DFT results

When tetragonal PdBi2 (compare: structure) is calculated with LDA, the V_LDA is 23.50 A^3/atom and the energy of formation ΔEf (DFT-LDA) is -0.222 eV/atom. In experiments on it, the volume is 24.46 Å³/atom (diffraction).
When GeSiO4 [R3] (compare: mixture) is calculated with LDA, the V_LDA is 18.75 A^3/atom and the energy of formation ΔEf (DFT-LDA) is -2.458 eV/atom.
We ran LDA on Ta4MnB5 [#63] (compare: mixture) and found that its V_LDA is 10.35 A^3/atom, its energy of formation ΔEf (DFT-LDA) is -0.744 eV/atom and its highest LDA on-site magnetic moment is 1.69 μB.
When δ-Ni3Sb (compare: mixture) is calculated with LDA, the V_LDA is 12.03 A^3/atom and the energy of formation ΔEf (DFT-LDA) is -0.190 eV/atom. In the lab, Ni3Sb (Pmmn) shows a volume of 13.02 Å³/atom (diffraction) and a formation enthalpy of -75.3 kJ/mol (δ).
We ran LDA on Li3NbO4 [#13] (compare: structure) and found that its V_LDA is 8.82 A^3/atom and its energy of formation ΔEf (DFT-LDA) is -2.716 eV/atom. In experiments on Li3NbO4 (C2/m), the volume is 9.39 Å³/atom (20 K, diffraction).
When CaAlF5 [#62] (compare: mixture) is calculated with LDA, the V_LDA is 12.48 A^3/atom and the energy of formation ΔEf (DFT-LDA) is -3.981 eV/atom. Measurements on CaAlF5 (C2/c) find a volume of 13.09 Å³/atom (diffraction).
We ran LDA on Bi4O5Se [#13] (compare: mixture) and found that its V_LDA is 16.94 A^3/atom and its energy of formation ΔEf (DFT-LDA) is -1.285 eV/atom.
When ReO3Br [Cm] (compare: mixture) is calculated with LDA, the V_LDA is 16.52 A^3/atom and the energy of formation ΔEf (DFT-LDA) is -1.385 eV/atom.
We ran LDA on CaFeF5 [#15] (compare: mixture) and found that its V_LDA is 13.70 A^3/atom, its energy of formation ΔEf (DFT-LDA) is -3.044 eV/atom and its highest LDA on-site magnetic moment is 3.76 μB. As measured, CaFeF5 (P21/c) has a volume of 14.11 Å³/atom (diffraction).
We ran LDA on CrB3P5 [#156] (compare: mixture) and found that its V_LDA is 12.14 A^3/atom and its energy of formation ΔEf (DFT-LDA) is -0.440 eV/atom.
When U2ONS2 [#115] (compare: mixture) is calculated with LDA, the V_LDA is 14.94 A^3/atom, the energy of formation ΔEf (DFT-LDA) is -2.082 eV/atom and the highest LDA on-site magnetic moment is 1.14 μB.
We ran LDA on Ta3WC3 [#160] (compare: mixture) and found that its V_LDA is 11.63 A^3/atom and its energy of formation ΔEf (DFT-LDA) is -0.568 eV/atom.
When HgB2S4 [#82] (compare: mixture) is calculated with LDA, the V_LDA is 16.39 A^3/atom and the energy of formation ΔEf (DFT-LDA) is -0.366 eV/atom.
When CsAl2F7 [Cmcm] (compare: mixture) is calculated with LDA, the V_LDA is 13.35 A^3/atom and the energy of formation ΔEf (DFT-LDA) is -3.693 eV/atom.
We ran LDA on ThPtGe [P63mc] (compare: mixture) and found that its V_LDA is 20.78 A^3/atom and its energy of formation ΔEf (DFT-LDA) is -1.114 eV/atom.
We ran LDA on Cu2Mn3O8 [#12] (compare: mixture) and found that its V_LDA is 9.41 A^3/atom, its energy of formation ΔEf (DFT-LDA) is -1.555 eV/atom and its highest LDA on-site magnetic moment is 2.21 μB. Experimentally, it has a volume of 10.04 Å³/atom (diffraction).
We ran LDA on CaCu5-type ThNi5 (compare: unasked) and found that its V_LDA is 13.06 A^3/atom, its energy of formation ΔEf (DFT-LDA) is -0.420 eV/atom and its highest LDA on-site magnetic moment is 0.00 μB. As measured, it has a volume of 14.02 Å³/atom (diffraction) and a formation enthalpy of -208.8 kJ/mol (high-temperature direct synthesis calorimetry).
When demicheleite-(Cl) (BiSCl) [#62] (compare: mixture) is calculated with LDA, the V_LDA is 24.06 A^3/atom and the energy of formation ΔEf (DFT-LDA) is -0.774 eV/atom. When it is measured, the volume is 25.33 Å³/atom (diffraction) and the formation enthalpy is -207.5 kJ/mol (powder, 298 K, decomposition pressure measurements).
When SbBO3 [#33] (compare: mixture) is calculated with LDA, the V_LDA is 12.65 A^3/atom and the energy of formation ΔEf (DFT-LDA) is -2.064 eV/atom.
We ran LDA on Co3O4 [#65] (compare: structure) and found that its V_LDA is 8.74 A^3/atom, its energy of formation ΔEf (DFT-LDA) is -1.256 eV/atom and its highest LDA on-site magnetic moment is 1.83 μB. When Co3O4 (Fd-3m) is measured, the volume is 9.37 Å³/atom (diffraction) and the formation enthalpy is -891 kJ/mol (298 K).
When Lu3Pt5Al6 [#71] (compare: mixture) is calculated with LDA, the V_LDA is 16.50 A^3/atom and the energy of formation ΔEf (DFT-LDA) is -1.135 eV/atom.
When scheelite-type NaIO4 (compare: mixture) is calculated with LDA, the V_LDA is 12.83 A^3/atom and the energy of formation ΔEf (DFT-LDA) is -0.866 eV/atom. Experimentally, it has a volume of 14.18 Å³/atom (diffraction) and a formation enthalpy of -429.3 kJ/mol (298.15 K).
We ran LDA on LaIrSi3 [#107] (compare: mixture) and found that its V_LDA is 17.47 A^3/atom and its energy of formation ΔEf (DFT-LDA) is -0.913 eV/atom. In experiments on it, the volume is 17.99 Å³/atom (diffraction).
When chalcopyrite AgInTe2 (compare: elements) is calculated with LDA, the V_LDA is 31.88 A^3/atom and the energy of formation ΔEf (DFT-LDA) is -0.205 eV/atom. Experiment gives it a volume of 33.02 Å³/atom (diffraction) and a formation enthalpy of -115.1 kJ/mol (powder, 298 K, solid-state EMF at 420-489 K).